Calculated properties

At the r²SCAN level, SrMgNiH4 in P213 shows a formation energy of -0.49 eV per atom.
At the r²SCAN level, Ca2Bi in I4/mmm shows a volume of 33.1 Å³ per atom. Measurements on it find a volume of 30.71 Å³/atom (diffraction).